galena (PbS) in Fm-3m was studied in DFT-PBE, where its computed smallest direct gap equals 0.446 eV. In the lab, PbS (Fm-3m) shows a smallest direct gap of 0.41 eV (rocksalt, 300 K, direct).
The (001) facet of potassium sodium gold oxide KNa2AuO2 in Pnnm, No. 58 (thickness t = 4.0 Å) was studied in HSE06@PBE, where its computed smallest direct gap equals 2.635 eV.
An ultrathin sheet of Sn2Ge2Se3Te in Pm, No. 6 (thickness of 2 layers) was studied in DFT-PBEsol, where its computed smallest direct gap equals 0.522 eV.
Within DFT-PBEsol, the (010) facet of hafnium tin oxide HfSnO4 in Cmmm, No. 65 (thickness t = 6.9 Å) is found to have a computed smallest direct gap of 2.428 eV.
Within PBE+D3(BJ), an ultrathin sheet of platinum disulfide in P-3m1, No. 164 (thickness of 4 layers) is found to have a computed smallest direct gap of 0.997 eV.
Within DFT-PBE, Ca2F3Cl in R3m, No. 160 is found to have a computed smallest direct gap of 5.939 eV.
Within DFT-PBE, the (10-10) facet of indium scandium nitride InSc2N3 in P-3m1, No. 164 (thickness t = 8.4 Å) is found to have a computed smallest direct gap of 0.320 eV.
A sheet of alpha-V2O5 in Pmmn (2 layers) was studied in DFT (LDA), where its computed smallest direct gap equals 1.843 eV. Measurements on bulk V2O5 (Pmmn) find a smallest direct gap of 2.3 eV (powder, diffuse reflectance).
beta-tin nitride in P6_3/m, No. 176 was studied in HSE06@PBE, where its computed smallest direct gap equals 1.360 eV. Measurements on Sn3N4 (γ, spinel, Fd-3m) find a band gap of 1.55 eV.
Within HSE06@PBE, 6H-zinc sulfide is found to have a computed smallest direct gap of 3.444 eV. Experiment gives it a band gap of 3.84 eV (6H).
The (11-20) surface of Cs2O in R-3m (10.7 Å film) was studied in HSE06@PBE, where its computed smallest direct gap equals 1.852 eV. Measurements on bulk Cs2O (R-3m) find a smallest direct gap of 2.2 eV (powder, 4.2 K, optical absorption).
Within PBE+D3(BJ), an ultrathin sheet of In2SbI in P6_3mc, No. 186 (number of layers: 1) is found to have a computed smallest direct gap of 0.854 eV.
The (11-20) facet of gallium aluminum nitride Ga3AlN4 in P3m1, No. 156 (thickness t = 8.0 Å) was studied in HSE06@PBE, where its computed smallest direct gap equals 3.015 eV. Measurements on Ga3AlN4 (alloy, P63mc) find a band gap of 3.95 eV (film, 106 nm, 300 K, spectroscopic ellipsometry).
Within DFT-HSE06, NaCl-type potassium hydride(001) (thickness t = 16.8 Å) (remark: doubtful: the cell, or its vacuum, may be too small for this result) is found to have a computed smallest direct gap of 4.369 eV.
Within HSE06@PBE, the (010) surface of Cd3SSe2 in Imm2 (12.7 Å film) is found to have a computed smallest direct gap of 2.053 eV.
the gallium aluminum arsenide Ga4AlAs5 in I-4, No. 82 was studied in HSE06@PBE, where its computed smallest direct gap equals 1.442 eV. Experiment gives Al0.2Ga0.8As (alloy, F-43m) a band gap of 1.7 eV (film, host layers of quantum well solar cell).
AgCuAs2S2(100) in Pmn2_1, No. 31 (thickness t = 5.8 Å) was studied in DFT-PBE, where its computed smallest direct gap equals 1.095 eV.
Within HSEsol, the (11-20) surface of Pb2STe in R-3m (6.7 Å film) is found to have a computed smallest direct gap of 0.542 eV.
Within DFT-PBEsol, calcium nitride chloride(11-20) in P-3m1, No. 164 (thickness t = 5.4 Å) is found to have a computed smallest direct gap of 0.771 eV.
The (11-20) facet of gallium aluminum nitride GaAl3N4 in P3m1, No. 156 (thickness t = 7.9 Å) was studied in HSE06@PBE, where its computed smallest direct gap equals 3.569 eV. Experimentally, Al0.75Ga0.25N (alloy, wurtzite, P63mc) has a band gap of 5.25 eV (film, 300 K, deep-UV photoluminescence).
The (010) surface of TiO2 in Pnma (3.7 Å film) was studied in RPBE+U, where its computed smallest direct gap equals 4.261 eV. Experimentally, bulk TiO2 (anatase, I41/amd) has a smallest direct gap of 3.98 eV (experiment quoted from earlier work).
Within HSEsol, the (100) surface of SiGe in Pmma (9.8 Å film, hydrogen-capped) is found to have a computed smallest direct gap of 1.681 eV.
A sheet of InSe in R3m (3 layers) was studied in HSE06@PBE, where its computed smallest direct gap equals 1.433 eV. When bulk InSe (rhombohedral, R3m) is measured, the smallest direct gap is 1.35 eV.
Within PBE0@PBE, the (11-20) facet of gallium aluminum nitride Ga2AlN3 in P3m1, No. 156 (thickness t = 4.7 Å) is found to have a computed smallest direct gap of 3.384 eV. Experimentally, Ga2AlN3 (alloy, P63mc) has a band gap of 4.09 eV (film, photoluminescence peak).